| Compound | Symmetry | System | experiment | Method | Result |
|---|---|---|---|---|---|
| ZrAsBr | - | two-dimensional (2D) nanosheet, strained +2% along both in-plane axes | - | GGA-PBEsol | lowest optical phonon at the zone centre (negative if imaginary) 88.78 cm⁻¹ |
| AlRhCu$_2$ | P4/mmm | - | - | GGA-PBE | density 8.241 g/cm³; mean distance to the nearest neighbour 2.556 Å; lattice constant a 3.614 Å; lattice constant c 3.964 Å; mean distance from the Rh site to its 12 nearest neighbours 2.640 Å |
| AuInH$_4$ | Cmmm | - | - | rev-vdW-DF2 | lattice constant a 5.618 Å; lattice constant b 6.999 Å; lattice constant c 3.911 Å; density 6.822 g/cm³; mean distance to the nearest neighbour 1.695 Å |
| ordered Sn$_{0.5}$Ge$_{0.5}$HfO$_3$ | - | two-dimensional (2D) nanosheet | - | GGA-PBEsol | electron effective mass 1.23 m_e |
| ordered In$_{0.25}$Al$_{0.75}$N | P3m1 | - | - | SevenNet-0 (machine-learned potential) | formation energy -1.0 eV/atom |
| ordered Hf$_{0.5}$Zr$_{0.5}$WSi$_2$ | Pm | - | - | r²SCAN | mean distance from the Zr site to its 7 nearest neighbours 2.737 Å |
| Y3Au3Sb4 | I-43d | -2.4% biaxial strain in the (001) plane | - | GGA-PBEsol | calculated smallest direct gap 0.732 eV |
| GeAs2-type silicon diphosphide | - | +3% [010]/[001] shear strain | unstrained SiP2 (Pbam): optical gap 1.89 eV (300 K, optical absorption) | HSE06@PBE | calculated band gap 1.8 eV |
| In2AlP2As | P3m1 | +1.5% biaxial strain in the (0001) plane | - | GGA-PBE | lattice constant a 4.224 Å; lattice constant c 10.10 Å; density 4.188 g/cm³; mean distance to the nearest neighbour 2.506 Å; shortest distance from P to its first shell of neighbours 2.375 Å; longest distance from P to its first shell of neighbours 2.586 Å |
| ordered Cu$_2$Sb$_{0.25}$As$_{0.75}$ | Amm2 | - | - | GGA-PBE | volume 15 Å³/atom |
| ordered Hg$_{0.5}$Mg$_{0.5}$S | P3m1 | - | - | LDA | hole mass (harmonic mean over directions) 0.281 m_e; shear modulus (Hill average) 12.63 GPa; Young's modulus (Hill average) 35.68 GPa; elastic constant C11 92.40 GPa; elastic constant C12 65.35 GPa |
| Sc$_2$Ag$_5$Al | R-3m | - | - | GGA-PBE | density 7.408 g/cm³; mean distance to the nearest neighbour 2.835 Å; lattice constant a 4.701 Å; lattice constant c 23.05 Å; mean distance from the Sc site to its 14 nearest neighbours 3.072 Å |